PBEsol gives InAl3AsP3 [Amm2] a cell volume per atom of 22.2 Å^3/atom.

HISS gives BaGa₂Te₄ [P4/nbm, #125] a cell volume per atom of 35.3 Å^3/atom.

LDA predicts that Nb3Zn [Pm-3m] has a cell volume per atom of 16.1 Å^3/atom.

vdW-DF2 predicts that Ta2O5 [Cmmm] (at 3 GPa) has a cell volume per atom of 14.3 Å^3/atom. Experiment gives Ta2O5 (Pmmm) at ambient pressure a volume of 12.73 Å³/atom (diffraction).

r2SCAN-L gives B₃Sb₂P [Cmc2₁, #36] a cell volume per atom of 15.7 Å^3/atom.

HSE06 gives cinnabar-type CdTe a cell volume per atom of 31.4 Å^3/atom. Experiment gives CdTe (F-43m) a volume of 34.01 Å³/atom (diffraction).

LDA gives fluorite-type SrCl₂ [Fm3̄m, #225] a cell volume per atom of 26.5 Å^3/atom. Experimentally, it has a volume of 28.30 Å³/atom (diffraction).

r2SCAN predicts that RuPd₅ [P6̄2m, #189] (remark: doubtful: two programs disagree under PBEsol) has a cell volume per atom of 14.7 Å^3/atom.

PET-OMat-S (machine-learned potential) gives CdHg₃Te₄ [Amm2, #38] a cell volume per atom of 36.9 Å^3/atom.

PET-MAD-S 1.6 (machine-learned potential) predicts that NaLi₃Be₂Te₄ [Cm, #8] has a cell volume per atom of 23.2 Å^3/atom.

AM05 gives SrAgSi3 [I4mm] a cell volume per atom of 19.4 Å^3/atom.

r2SCAN predicts that Ba₂CuAl₂ [R3̄m, #166] has a cell volume per atom of 32.9 Å^3/atom.

r2SCAN predicts that Li₂ScBO₄ [I4̄, #82] has a cell volume per atom of 9.7 Å^3/atom.

r2SCANh gives Cd₃HgS₂Se₂ [R3m, #160] (ε_biax = +2% in the (101̄0) plane) a cell volume per atom of 27.6 Å^3/atom.

OFR2 predicts that Ba₂SrV₂O₈ [R3̄m, #166] has a cell volume per atom of 15.1 Å^3/atom.

Stillinger-Weber (force field) predicts that Hg₅SeTe₄ [R3m, #160] has a cell volume per atom of 32.5 Å^3/atom.

LDA predicts that AlTe [R3m, #160] (external pressure of 3 GPa) has a cell volume per atom of 27.5 Å^3/atom.

rMS-RPBEl predicts that Mg₄Cu₄AsP₃ [I4mm, #107] has a cell volume per atom of 15.5 Å^3/atom.

LDA gives orthorhombic Cu₂GeSe₃ a cell volume per atom of 20.8 Å^3/atom. When Cu2GeSe3 (Cc) is measured, the volume is 21.48 Å³/atom (293 K, diffraction).

PET-OMAD-S (machine-learned potential) predicts that Cs₂AgAlCl₆ [Fm3̄m, #225] has a cell volume per atom of 25.8 Å^3/atom.

r2SCAN predicts that γ′-TiCo₃ (remark: doubtful) has a cell volume per atom of 11.5 Å^3/atom. When it is measured, the volume is 11.80 Å³/atom (diffraction).

HSE06 predicts that Nb5Ni [Cmmm] (-1% biaxial strain in the (001) plane) has a cell volume per atom of 16.4 Å^3/atom. Experimentally, unstrained Nb5Ni (Fd-3m) has a volume of 16.44 Å³/atom (diffraction).

PET-OMat-S+D3(BJ) (machine-learned potential) predicts that Ba₄CaSe₅ [I4/mmm, #139] has a cell volume per atom of 34.2 Å^3/atom.

PET-OMAD-S (machine-learned potential) predicts that Hf₃InN [Pmmm, #47] has a cell volume per atom of 17.6 Å^3/atom.